Computed values

CrO$_6$Pd$_2$, two-dimensional structure by r2SCAN meta-GGA → maximum spin magnetic moment on a single atom 1.923 μ_B
cubic Al$_{16}$Rh$_7$Ti$_6$ [Fm-3m], Mn on the Ti site, 1 out of 6 by DFT (PBEsol) → electronic density of states near the Fermi level (within about 0.4 eV) 0.446 states/eV per atom
monoclinic Ca$_2$Cr$_3$O$_8$ (110) surface [C2/m], thickness t = 5.1 Å by HSE06 hybrid DFT (remark: doubtful: the cells may be in different spin or electronic states, so their differences needn't come from the stated change) → maximum spin magnetic moment on a single atom 2.587 μ_B
orthorhombic Al$_4$As$_3$InSb$_2$ (100) surface [Imm2], thickness t = 8.4 Å by PBEsol+D3 → conduction band minimum below the vacuum level 4.03 eV
hexagonal Al$_3$Ge$_2$PtY$_3$ [P-62m] by MACE-MPA-0 (machine-learned potential) (remark: without LO-TO splitting) → top zone-centre optical mode 288 1/cm
tetragonal Np$_2$Se$_5$ [P4$_2$/nmc], neutral vacancy on the Se sublattice (4-fold site), simulation box of 28 atoms by r2SCAN meta-GGA → electronic density of states near the Fermi level (within about 0.4 eV) 0.648 states/eV per atom, near-E$_F$ spin polarization 80.28 %, maximum spin magnetic moment on a single atom 3.667 μ_B
rhombohedral AsLaSSr (11-20) surface [R3m], thickness t = 4.3 Å by HSE06 hybrid DFT → VBM depth below vacuum 4.20 eV
Heusler CrRu$_2$Sn by MACE-MPA-0 (machine-learned potential) (remark: not the ground state) → cell volume per atom 15.2 A^3/atom
monoclinic Sc$_6$Se$_5$Zn [C2/m] by HISS → electronic density of states near the Fermi level (within about 0.4 eV) 0.290 states/eV per atom
monoclinic HfPt$_4$S$_4$Se$_6$ [C2/m], two-dimensional structure, 1 layer thick by optB88-vdW → conduction band minimum below the vacuum level 4.58 eV
chalcopyrite CdSnP2 [I-42d] by r2SCAN meta-GGA → lattice parameter along the a axis 5.938 angstrom, unit-cell edge length c 11.58 angstrom [lab value: a = 5.9, c = 11.513 Å (X-ray diffraction)]
triclinic Al$_2$Cu$_4$In$_2$S$_6$SeTe [P1] by HSE06 hybrid DFT → calculated energy gap 1.84 eV